Experiment gives TiPt3 (Pm-3m) a volume of 14.80 Å³/atom (diffraction). According to GGA-PBEsol, L12 TiPt3 (Pm-3m) has a volume per atom of 14.8 Å³/atom.

At the r2SCAN meta-GGA level, CrFeCoRu (Pmm2) (2 + 2 superlattice) (remark: doubtful) shows a volume per atom of 12.6 Å³/atom.

According to GGA-PBEsol, the Ir-Ni-Au compound Ir3NiAu (P2/m) ((1,1) superlattice) has a volume per atom of 14.0 Å³/atom.

At the GGA-PBEsol level, MnV2Mo (Immm) shows a volume per atom of 12.8 Å³/atom.

At the PET-OMat-S (machine-learned potential) level, Sr4RhAu (P4/mmm) (1 + 1 superlattice) shows a volume per atom of 35.3 Å³/atom.

According to GGA-PBEsol, ScZrP2 (scandium zirconium phosphide) (R-3m) has a volume per atom of 17.9 Å³/atom.

In experiments on TiAu (Pm-3m), the volume is 17.23 Å³/atom (diffraction). According to GGA-PBEsol, B19 TiAu has a volume per atom of 16.2 Å³/atom.

At the r2SCAN meta-GGA level, Cd1 Cs1 Mg1 Rb1 Sb2 (Pm) ((2,2) superlattice) shows a volume per atom of 35.8 Å³/atom.

According to r2SCAN meta-GGA, the Ti-Nb compound TiNb (P-6m2) ((3,3) superlattice) has a volume per atom of 17.9 Å³/atom.

In experiments on ZnSe (F-43m), the volume is 22.55 Å³/atom (diffraction). According to PET-MAD-S 1.6 (machine-learned potential), zinc-blende ZnSe (F-43m) has a volume per atom of 22.7 Å³/atom.

At the AM05 level, ordered KBr0.5Cl0.5 (P4/mmm) ((1,1) superlattice) shows a volume per atom of 34.7 Å³/atom.

According to GGA-PBEsol, Cr2Fe4CoRu (P-4m2) (1 + 1 superlattice) (remark: doubtful: the cells may be in different spin or electronic states, so their differences needn't come from the stated change) has a volume per atom of 10.9 Å³/atom.

According to HSE06 hybrid DFT, Ca1 Ge1 Pd2 Si1 (P4/nmm) has a volume per atom of 18.1 Å³/atom.

According to GGA-PBEsol, ordered MgS0.5Te0.5 (I-42d) has a volume per atom of 27.4 Å³/atom.

At the GGA-PBEsol level, the Mg-Hf-Zr-Pd compound MgHfZrPd (P4mm) shows a volume per atom of 19.4 Å³/atom.

At the MACE-MPA-0 (machine-learned potential) level, BaLiCuO2 (barium lithium copper oxide) (Imma) ((1,1) superlattice) shows a volume per atom of 16.4 Å³/atom.